| crystal | space group | system | functional | remark | computed min. direct gap [eV] | experimental value |
|---|---|---|---|---|---|---|
| LaCuOSe | P4/nmm, tetragonal | - | HSE06+D3 | - | 2.66 | band gap 2.8 eV (powder, diffuse reflectance absorption edge) |
| geikielite (MgTiO3) | R-3, rhombohedral | structure from r2SCAN relaxation | r²SCAN0 | - | 6.41 | band gap 3.7 eV (298 K) |
| ZrSiO4 | I41/amd, tetragonal | structure from r2SCAN relaxation | evGW0 | - | 7.95 | - |
| sillenite Bi12TiO20 | - | - | revTPSS | - | 2.79 | - |
| Bi2Ge3O9 | P63/m, hexagonal | - | optB86b-vdW | - | 2.98 | - |
| β-Mg2Si | - | structure from r2SCAN relaxation | DD-r²SCANH | - | 2.79 | smallest direct gap 2.27 eV (antifluorite, E0 transition at k = 0, tentative assignment, electroreflectance) |
| Ga2Sn2S5 | Pna21, orthorhombic | structure from r2SCAN relaxation | B3LYP | - | 2.89 | - |
| mullite-type Bi2Fe4O9 | - | - | HSE06+D3 | D3 may have made this false | 3.59 | Bi2Fe4O9 (Pbam): smallest direct gap 2.8 eV (film, optical) |
| Fe2(SeO3)3 | P63/m, hexagonal | - | GGA-PBEsol | - | 1.05 | - |
| cubic NiO | - | r2SCAN+U relaxed structure | G0W0 from r²SCAN+U | - | 4.85 | NiO (R-3m): band gap 4.0 eV (powder, O K-edge x-ray emission and absorption) |
| Ag2Nb(S2)(P2S6) | Pnma, orthorhombic | - | B3LYP | - | 3.15 | - |
| La2O2Te | I4/mmm | - | revPBE | - | 2.19 | - |
| Cs2HgSn3S8 | P212121, orthorhombic | - | BEEF-vdW | - | 1.80 | band gap 2.72 eV (orthorhombic) |
| Rb2CO3 | P21/c, monoclinic | - | r²SCAN | - | 4.13 | - |
| cubic Li2S | - | - | r²SCAN0 | - | 6.48 | - |
| srebrodolskite (Ca2Fe2O5) | - | - | r²SCAN | - | 1.35 | - |